Calculated properties

| compound | space group | case | lab value | theory | result |
|---|---|---|---|---|---|
| Pb₃HfTi₂O₉ | Cmmm, orthorhombic | - | - | LDA | lattice constant a 5.586 Å; lattice constant b 16.75 Å; lattice constant c 3.975 Å; density 9.284 g/cm³; mean distance to the nearest neighbour 2.076 Å |
| MnFePd₆ | Fm3̄m, cubic | (001) plane strained biaxially by +3% | - | CHGNet 0.3.0 (machine-learned potential) | volume 15 Å³/atom |
| CdI2-type cobalt(II) bromide | - | - | - | r²SCAN+rVV10 | net magnetic moment 1.0 μB/atom |
| K₂SrH₂Br₂ | P4/mmm, tetragonal | - | - | r²SCAN+D3(BJ) | volume 32 Å³/atom |
| BaFeSn₂O₆ | P4/mmm, tetragonal | - | - | PBEsol | density of states within about 0.2 eV of the Fermi level 0.375 states/eV per atom; spin polarisation near the Fermi level -99.29 %; largest spin moment on one atom 3.640 μB |
| ordered W₀.₂₅Mo₀.₇₅N | Imm2, orthorhombic | uniaxially strained by -3.6% along [001], zero transverse strain | - | LDA | density of states within about 0.2 eV of the Fermi level 0.491 states/eV per atom; energy relative to the unstrained cell 29.36 meV/atom; uniaxial stress, positive in tension -27.38 GPa |
| cubic barium disilicide | P4₁32, cubic | - | BaSi2 (Pnma): longitudinal speed of sound 4.1 km/s (measured sound velocity), Debye temperature 260 K | PET-OMAD-S (machine-learned potential) | longitudinal speed of sound in a polycrystal 4.704 km/s; transverse speed of sound in a polycrystal 2.777 km/s; elastic Debye temperature 314.2 K |
| Si7Ge | Cm | - | - | WC | calculated smallest direct gap 0.595 eV |
| FePS3 | - | sheet | - | PBE+U | net magnetic moment 0.8 μB/atom |
| Ti2GaAl | Cmmm | - | - | PBE | volume 16 Å³/atom |
| β-silicon nitride | - | (0001) plane strained biaxially by -2.4% | unstrained Si3N4 (P63/m): volume 10.42 Å³/atom (diffraction) | r2SCAN | volume 10 Å³/atom |
| HfWCo | Fmmm, orthorhombic | (100) plane strained biaxially by +0.75% | - | CHGNet 0.3.0 (machine-learned potential) | energy relative to the unstrained cell 1.043 meV/atom; mean in-plane stress, positive in tension 1.534 GPa |